Calculated properties

We ran PBEsol on HSE06 bands + SOC on Zn2SSe (P3m1) (uniaxial strain ∥ [0001]: +2.25%) and found that its electron mobility averaged over all directions at 300 K is 470.5 cm²/Vs, its μn (∥ stress, 300 K) is 509.1 cm²/Vs, its electron mobility μe at 300 K averaged over directions normal to the stress axis is 451.3 cm²/Vs, its Tr(μh)/3 at T = 300 K is 69.31 cm²/Vs, its hole mobility along the stress direction at 300 K is 22.08 cm²/Vs and its mean hole mobility transverse to the applied stress at 300 K is 92.93 cm²/Vs.
We ran MN15-L on ZnPd2Cu (Fm-3m) and found that its calculated band-gap energy is 0.00 eV.
We ran r2SCAN meta-GGA on Li2HgSiSSe3 (Cm) (remark: doubtful) and found that its hole effective mass (harmonic mean over directions) is 1.073 m₀.
We ran r²SCAN+rVV10 on BIn3N3P (Amm2) and found that its V/N is 14.7 Å³ per atom.
We ran MACE-MPA-0+D3(BJ) (machine-learned potential) on RbNaTa2O6 (Fm-3m) and found that its formation energy per atom is -2.81 eV atom⁻¹.
When HfZrAsP (P63mc) is calculated with PET-OMat-S (machine-learned potential), the bulk modulus K is 132 GPa.
When Hf3Rh (Fm-3m) is calculated with DFT (PBEsol), the lowest optical phonon frequency at Γ (imaginary shown as negative) is 114.6 cm^-1 and the mean free path le of conduction electrons at 300 K is 2.081 nm.
We ran DFT-LDA on V2Sn (I4/mmm) (at 9 GPa) and found that its V/N is 14.3 Å³ per atom.
Experimentally, Al0.5In0.5N (alloy, wurtzite, P63mc) has an optical gap of 2.56 eV (film, sputtered on sapphire, degenerate n-type 10^20-10^21 cm-3, Burstein-Moss shifted). We ran DSH on AlInN2 (Pmc2_1) and found that its calculated band-gap energy is 2.82 eV.
We ran r2SCAN meta-GGA on TiRuFeGe (F-43m) (uniaxial strain ∥ [001]: +1.5%) and found that its lowest optical phonon frequency at Γ (imaginary shown as negative) is 216.3 cm^-1.
We ran HSE06 hybrid DFT on BaIrRhP2 (I-4m2) and found that its formation energy per atom is -1.08 eV atom⁻¹.
In experiments on NbIr (P4/mmm), the volume is 15.68 Å³/atom (diffraction). When NbIr (P21/m) is calculated with DFT (PBEsol), the V/N is 15.7 Å³ per atom.
We ran DFT (PBEsol) on KNbTe2 (P6_3/mmc) and found that its V/N is 27.2 Å³ per atom.
Experiment gives PtSe2 (P-3m1) a volume of 20.18 Å³/atom (diffraction). When 1T-PtSe2 (P-3m1) is calculated with r²SCAN+D3(BJ), the V/N is 21.0 Å³ per atom.
When ScInN2 (Pmmn) (under 4 GPa pressure) is calculated with DFT (PBEsol), the V/N is 11.7 Å³ per atom.
We ran DFT (PBEsol) on MgLa2ZrO6 (C2/m) and found that its Hill-averaged shear modulus GH is 70.19 GPa, its E_VRH is 180.7 GPa, its ν (Hill average) is 0.287, its polycrystalline P-wave velocity is 6.143 km s⁻¹ and its transverse acoustic velocity vT in polycrystalline form is 3.355 km s⁻¹.
When Hf2ZrSeTe5 (P3m1) (under 4 GPa pressure) is calculated with SCAN+rVV10, the average DOS within approximately ±0.2 eV of the Fermi level is 0.257 states/eV per atom.
When MgTiIrAl (F-43m) (+1.6% biaxial strain parallel to (001)) is calculated with HSE06 hybrid DFT, the calculated band-gap energy is 1.54 eV.
When CdPb2HgS3Se (Pm) is calculated with HSE06 hybrid DFT, the formation energy per atom is -0.47 eV atom⁻¹.
When SrInF6 (Fm-3m) (same cell size and shape as CaInF6) is calculated with DFT (PBEsol), the lowest optical phonon frequency at Γ (imaginary shown as negative) is -82.33 cm^-1.
We ran DFT (PBEsol) on Sr3Ti2ZrO9 (P-3m1) (-1.2% biaxial strain parallel to (0001)) and found that its E_strained − E_unstrained is 3.784 meV/atom and its average in-plane normal stress (+ tensile, − compressive) is -4.079 GPa.
When Zn5S4Te (R3m) (at 1.5 GPa) is calculated with r2SCAN meta-GGA, the V/N is 20.8 Å³ per atom.
We ran PET-OMat-S (machine-learned potential) on Hg2Cd2SeTe3 (Amm2) (remark: without LO-TO splitting) and found that its maximum zone-center phonon frequency (no LO-TO splitting) is 156 cm^-1.
We ran PBEsol+DMFT on VSnS2Te2 (P3m1) and found that its largest screened d-shell local moment in the paramagnetic phase is 1.025 μB, its max. instantaneous d moment is 2.129 μB and its mass enhancement m*/m is 2.058.